First-principles data

Calculations on V₃Tc₄B₃ (P6₃mc, #186) with r2SCAN yield an atomic volume of 11.3 Å³ per atom.
With r2SCAN, we obtain for Sr2TaMoO6 (P21/c) an atomic volume of 13.0 Å³ per atom.
Calculations on RbPtTl₃Pb (Pmm2, #25) with HSE06 yield an atomic volume of 35.8 Å³ per atom.
Calculations on Sm₂ZrN₃ (P3̄m1, #164) with PBE yield an atomic volume of 14.6 Å³ per atom.
With r2SCAN, we obtain for U₂TaC₂ (C2/m, #12) (ISPIN = 1) an atomic volume of 14.2 Å³ per atom.
With r2SCAN, we obtain for NaB₃CN₂ (Pm, #6) (ISPIN = 1) an atomic volume of 11.4 Å³ per atom.
Calculations on AgLa₂CuSe₄ (P2₁, #4) with r2SCAN yield an atomic volume of 24.7 Å³ per atom.
With r2SCAN, we obtain for Sr2MgPoO6 (P21/c) an atomic volume of 13.3 Å³ per atom.
With r2SCAN+U, we obtain for BaCo₂ThO₆ (P2₁/m, #11) an atomic volume of 11.7 Å³ per atom.
With r2SCAN, we obtain for Chevrel phase LiMo₆Se₈ (R3̄, #148) an atomic volume of 20.9 Å³ per atom.
Calculations on BeAl2GeO6 (P21) with r2SCAN yield an atomic volume of 8.6 Å³ per atom.
Calculations on Rb3MnF7 (P4/mbm) with r2SCAN+U yield an atomic volume of 17.1 Å³ per atom. When it is measured, the volume is 17.35 Å³/atom (diffraction).